First-principles data

With DFT (PBEsol), we obtain for CaMnSn (P4/nmm, #129) (remark: not the ground state) a volume of 23.8 Å³ per atom. In experiments on it, the volume is 25.16 Å³/atom (diffraction).
Calculations on YScGa<sub>6</sub>N<sub>8</sub> (C2/m, #12) with DFT (PBEsol) yield a volume of 10.5 Å³ per atom.
Calculations on lithium oxide (Fm-3m, #225) with LAK yield a volume of 7.8 Å³ per atom. Experimentally, it has a volume of 8.22 Å³/atom (diffraction).
Calculations on wurtzite gallium phosphide with GFN1-xTB (tight binding) yield a volume of 22.5 Å³ per atom. As measured, GaP (F-43m) has a volume of 20.24 Å³/atom (diffraction).
Calculations on RuPdGe<sub>2</sub> (Pmn2<sub>1</sub>, #31) ((100) in-plane biaxial strain of -0.75%) with DFT (PBE) yield a volume of 15.5 Å³ per atom.
With r2SCAN meta-GGA, we obtain for osmium diselenide (Pnnm, #58) a volume of 18.6 Å³ per atom. In the lab, OsSe2 (Pa-3) shows a volume of 17.52 Å³/atom (diffraction).
With DFT (PBEsol), we obtain for VTiSi (F-43m, #216) a volume of 17.4 Å³ per atom.
Calculations on V<sub>5</sub>NbC<sub>3</sub>N<sub>3</sub> (P3m1, #156) with GFN1-xTB (tight binding) yield a volume of 8.3 Å³ per atom.
Calculations on MgZn3O4 (Pmm2) (+1.5% biaxial strain in the (001) plane) with BLYP+D3 yield a volume of 12.5 Å³ per atom.
Calculations on ZnCdAl (P4mm, #99) (-2% axial strain in the [110] direction) with DFT-LDA yield a volume of 17.0 Å³ per atom.
With revPBE+D3, we obtain for Mg<sub>2</sub>Zn<sub>3</sub>SeTe<sub>4</sub> (Imm2, #44) a volume of 28.8 Å³ per atom.
With DFT-LDA, we obtain for SnCdO<sub>2</sub> (P4/nmm, #129) a volume of 15.2 Å³ per atom.
With MACE-MPA-0 (machine-learned potential), we obtain for Ga<sub>2</sub>NP (P-4m2, #115) a volume of 16.1 Å³ per atom.
With MACE-MPA-0+D3(BJ) (machine-learned potential), we obtain for NaLaZr<sub>2</sub>O<sub>6</sub> (Fm-3m, #225) a volume of 14.1 Å³ per atom.
Calculations on Na<sub>2</sub>CoRuO<sub>4</sub> (C2/m, #12) ((100) in-plane biaxial strain of +0.8%) with DFT (PBE) yield a volume of 10.9 Å³ per atom.
With DFT (PBEsol), we obtain for NbCrCN (P3m1, #156) ((11-20) in-plane biaxial strain of +2%) a volume of 9.7 Å³ per atom.
With PBE+D3(BJ), we obtain for Hf<sub>3</sub>V<sub>2</sub>Se<sub>8</sub>Te<sub>2</sub> (P3m1, #156) (+1.5% axial strain in the [1-100] direction) a volume of 23.0 Å³ per atom.
Calculations on rutile hafnium oxide with DFT-LDA yield a volume of 12.1 Å³ per atom. In the lab, HfO2 (P21/c) shows a volume of 11.53 Å³/atom (diffraction).
With PET-OMat-S (machine-learned potential), we obtain for hexagonal LiO (P63/mmc) (-0.75% biaxial strain in the (0001) plane) a volume of 8.1 Å³ per atom. Experimentally, unstrained LiO (P63/mmc) has a volume of 8.37 Å³/atom (diffraction).
Calculations on Co2Ni2Cu (R3m) (-0.75% biaxial strain in the (0001) plane) with PET-OMat-S (machine-learned potential) yield a volume of 10.9 Å³ per atom.
Calculations on Ba<sub>3</sub>TiO<sub>5</sub> (I4/mcm, #140) ((110) in-plane biaxial strain of -0.5%) with PET-OMAD-S+D3(BJ) (machine-learned potential) yield a volume of 16.6 Å³ per atom.
Calculations on Mn<sub>3</sub>Zn<sub>2</sub>Tl (P4/mmm, #123) with DFT (PBE) yield a volume of 15.9 Å³ per atom.
Calculations on MnCoPdNi (Pmm2, #25) ((001) in-plane biaxial strain of -2%) with DFT (PBE) yield a volume of 12.5 Å³ per atom.
With rev-vdW-DF2, we obtain for AlBN<sub>2</sub> (Amm2, #38) (under 2 GPa) a volume of 9.4 Å³ per atom.